Computed values

PBE+D4 predicts that trigonal SrZnAlSi$_{2}$ (P3m1) has a formation energy of -0.16 eV/atom.

DFT-PBEsol predicts that monoclinic GaAlN$_{2}$ (Cm) (remark: doubtful: it includes the strain energy of another functional's geometry) has a formation energy of -0.98 eV/atom.

PET-OMat-S (machine-learned potential) predicts that trigonal MgZnSSe (P3m1) has a formation energy of -1.06 eV/atom.

DFT-PBE predicts that hexagonal HfMn$_{2}$ (P6$_{3}$/mmc) (remark: doubtful: it includes the strain energy of another functional's geometry) has a formation energy of -0.27 eV/atom. In experiments on HfMn2 (P63/mmc), the formation enthalpy is -60.9 kJ/mol (powder, high-temperature direct synthesis calorimetry).

DFT (LDA) gives monoclinic Sr$_{2}$HfZrN$_{4}$ (C2/m) (remark: doubtful: it includes the strain energy of another functional's geometry) a formation energy of -1.99 eV/atom.

PET-MAD-S 1.6+D3(BJ) (machine-learned potential) gives α-magnesium chloride a formation energy of -2.23 eV/atom. In the lab, it shows a formation enthalpy of -641.32 kJ/mol (298.15 K).

PET-MAD-S 1.6 (machine-learned potential) gives In8SeS7 (Cm) a formation energy of -0.71 eV/atom.

DFT-PBE gives monoclinic Li$_{2}$SeO$_{4}$ (lithium selenate) (P2$_{1}$/c) (remark: doubtful: it includes the strain energy of another functional's geometry) a formation energy of -1.15 eV/atom. As measured, Li2SeO4 (R-3) has a formation enthalpy of -1127.7 kJ/mol (single crystal, 298.15 K, solution calorimetry).